Simulation summary

Task: estimate the GGA-PBEsol result for rhombohedral ThBi in R3̄m, no. 166 (-1% uniaxial strain parallel to [0001]) (remark: without LO-TO splitting).
Answer: highest Γ-point phonon frequency 139 1/cm

Experiment gives unstrained Pt5Ga3 (Cmmm) a volume of 14.74 Å³/atom (diffraction).
Q: What does HSE give for orthorhombic Pt₅Ga₃ in Pbam, no. 55 (-1% uniaxial strain parallel to [001])?
A: The average volume per atom is 14.8 A^3/atom.